crystal	symmetry	case	functional	remark	result	lab value
CoCuSn2	P-3m1	-	PBEsol	-	heat of formation -0.08 eV/atom	-
Nb5CN4	R-3m	at 6 GPa	WC	-	theoretical VBM–CBM gap 0.00 eV	-
monoclinic ZrTaNb5N7	Cm, No. 8	-	MACE-MPA-0 (machine-learned potential)	-	heat of formation -1.07 eV/atom	-
Mg7La	P4/mmm	-2% biaxial strain in the (001) plane	PBE+D4	-	V/N 24.8 Å³ per atom	-
trigonal LuYO3	P3m1, No. 156	-	SevenNet-0 (machine-learned potential)	-	elastic stiffness c44 73.58 GPa; Hill-averaged Poisson ratio 0.392; v_L (polycrystal) 5.067 km s⁻¹; transverse wave speed c_T in a polycrystalline solid 2.139 km s⁻¹; Debye temperature from elastic constants 303.7 K	-
CaF2-type CoSi2	-	-4.5% biaxial strain parallel to (001), zero out-of-plane strain	LDA	-	theoretical VBM–CBM gap 0.00 eV	-
orthorhombic KNbO3	-	uniaxial strain ε = -1% along [100]	GW (G₀W₀@LDA)	-	theoretical VBM–CBM gap 3.88 eV	-
GeSi2O6	C2	-	GW (G₀W₀@PBE)	-	theoretical lowest direct bandgap 8.104 eV	-
rhombohedral MgZn5O6	R3, No. 146	-	rigid-ion Morse (force field)	without LO-TO splitting	highest optical phonon frequency at Γ 652 cm⁻¹	-
WSeTe	P63mc	+1.5% biaxial strain in the (0001) plane, other dimensions held	PBE+D3(BJ)	doubtful	mean clamped-ion dielectric constant 14.95	-
hexagonal VNb5N6	P-6m2, No. 187	-	PET-OMat-S (machine-learned potential)	without LO-TO splitting	highest optical phonon frequency at Γ 650 cm⁻¹	-
cubic RbBr	Fm-3m, No. 225	lattice fixed to that of RbI	GW (G₀W₀@PBE)	-	theoretical lowest direct bandgap 6.574 eV	unstrained RbBr (NaCl structure, Fm-3m): band gap = 7.51 eV
trigonal TiMoN2	P-3m1, No. 164	-	r2SCAN	doubtful	N(E) within ~0.2 eV of E_F 0.253 states/eV per atom	-
trigonal Ga2Al4PAs5	P3m1, No. 156	strained +2.4% in shear between [0001] and [1-100]	GFN1-xTB (tight binding)	-	energy relative to the unstrained structure 0.972 meV atom⁻¹; shear stress 0.579 GPa	-
Co3PdSi4	R3	at 4 GPa	PBEsol	-	theoretical VBM–CBM gap 0.00 eV	-
LaAuSn	P63mc	on the lattice of LaAuGe	PBEsol	doubtful	N(E) within ~0.2 eV of E_F 0.321 states/eV per atom	-
rhombohedral Si5Ge4Sn	R3m, No. 160	(0001) plane strained biaxially by +0.8%	PET-OMAD-S (machine-learned potential)	-	energy relative to the unstrained structure 1.343 meV atom⁻¹; average in-plane stress (tensile positive) 1.188 GPa	-
monoclinic YIn3Al2N6	Cm, No. 8	-	rev-vdW-DF2	-	V/N 14.4 Å³ per atom	-
CsCl-type LaHg	-	+3% biaxial strain parallel to (001), zero out-of-plane strain	PBEsol	-	min. optical phonon freq. at Γ (imag. as negative) 64.51 cm⁻¹	-
monoclinic MgZnAs2O7	C2, No. 5	-	PBE+D3	doubtful: the cell isn't fully relaxed	V/N 12.2 Å³ per atom	-
BaPtBi	P213	-	PBEsol	-	heat of formation -0.68 eV/atom	-
orthorhombic PtGe2	Pnnm, No. 58	-	PBEsol	-	bulk modulus B 133 GPa	-
L11 CuPt	R-3m, No. 166	lattice fixed to that of NiPt	PBE	doubtful	N(E) within ~0.2 eV of E_F 0.401 states/eV per atom	-
SnC2O6	C222	-	SCAN	-	directional harmonic mean hole mass ⟨1/m_h*⟩⁻¹ 2.464 m_e	-
orthorhombic TaVN2	Imm2, No. 44	-	PET-OMat-S (machine-learned potential)	-	min. optical phonon freq. at Γ (imag. as negative) 274.0 cm⁻¹	-
trigonal ZrSSe	P3m1, No. 156	-	r2SCAN+rVV10	-	bulk modulus B 36 GPa	-
orthorhombic TiIrO4	Pmmm, No. 47	uniaxial strain ε = +2% along [010]	PBE	-	unit-cell parameter a 3.066 angstrom; unit-cell parameter b 6.585 angstrom; lattice parameter c 6.546 angstrom; mass density 7.642 g/cm^3; average nearest-neighbor distance 1.990 angstrom; minimum distance from O to its nearest neighbors 1.982 angstrom	-
rhombohedral Fe5CuSe6	R-3, No. 148	-	PBEsol	-	net magnetization 0.90 μB per atom	-
wurtzite ZnSe	-	-	r2SCAN	-	V/N 22.7 Å³ per atom	volume = 22.39 Å³/atom (diffraction)
orthorhombic La2NiO4	Fmmm, No. 69	-	r2SCAN	-	maximum local spin moment 1.498 μB	La2NiO4 (phase not stated): ordered moment = 1.68 μB (for Ni, neutron diffraction)
hexagonal WS2	P63/mmc, No. 194	+1% biaxial strain parallel to (0001), zero out-of-plane strain	GFN1-xTB (tight binding)	-	energy relative to the unstrained structure 2.541 meV atom⁻¹; average in-plane stress (tensile positive) 2.348 GPa	-
orthorhombic ZrGeSi2O8	Imm2, No. 44	-	PBEsol	-	V/N 9.6 Å³ per atom	-